{"formula": "Na2SiO3", "sg": "Cmc21", "xc": "LAK", "enthalpy of formation [eV per atom]": -2.58, "measured": "formation enthalpy = -363 kcal/mol, or -2.62 eV/atom (298 K)"}
{"formula": "K2WO4", "sg": "C2/m", "xc": "PBE+U", "enthalpy of formation [eV per atom]": -2.30, "measured": "formation enthalpy = -1510.3 kJ/mol"}
{"formula": "Nb5Si3", "sg": "I4/mcm", "xc": "r2SCANh", "unit cell dimension a [Å]": 6.564, "unit cell dimension c [Å]": 11.879, "measured": "a = 10.018, c = 5.072 Å (diffraction)"}
{"formula": "LaIr3", "sg": "R-3m", "xc": "MS2", "unit cell dimension a [Å]": 5.341, "unit cell dimension c [Å]": 26.345, "measured": "a = 5.32, c = 26.34 Å (rhombohedral PuNi3 type, hexagonal setting, diffraction)"}
{"formula": "orthorhombic chromium monoboride", "xc": "DFT-r2SCAN", "energy required to separate the solid into free neutral atoms [eV per atom]": 5.26}
{"formula": "ytterbium dialuminide", "sg": "Fd-3m", "xc": "DFT-r2SCAN", "unit cell dimension a [Å]": 7.830, "measured": "a = 7.884 Å (powder XRD)"}
{"formula": "daubréelite (iron thiochromite)", "xc": "OFR2", "mean atomic volume [A^3/atom]": 17.0, "measured": "volume = 17.83 Å³/atom (diffraction)"}
{"formula": "Cs2AgVS4", "sg": "Fddd", "case": "using the r2SCAN-rVV10 relaxed structure", "xc": "CAM-B3LYP", "calculated electronic band gap [eV]": 5.20}
{"formula": "Tl2CeP2S7", "sg": "P21/c", "xc": "vdW-DF2", "enthalpy of formation [eV per atom]": -0.85}
{"formula": "dwornikite (NiSO4·H2O)", "xc": "DFT-HSE06", "isotropic modulus of rigidity [GPa]": 35.5, "tensile modulus (isotropic) [GPa]": 89.9, "effective isotropic Poisson ratio": 0.266, "single-crystal elastic constant C11 [GPa]": 156, "single-crystal elastic constant C12 [GPa]": 67.2, "single-crystal elastic constant C13 [GPa]": 35.9}
{"formula": "orthorhombic palladium diselenide", "xc": "r2SCAN+D4", "remark": "the highest polar mode's", "Γ-point TO mode frequency [cm⁻¹]": 251}
{"formula": "titanite-type CaSi2O5", "sg": "C2/c", "xc": "RPBE", "enthalpy of formation [eV per atom]": -2.63, "measured": "CaSi2O5 (P-1): formation enthalpy = -2483 kJ/mol, or -3.217 eV per atom (by high-temperature oxide melt calorimetry)"}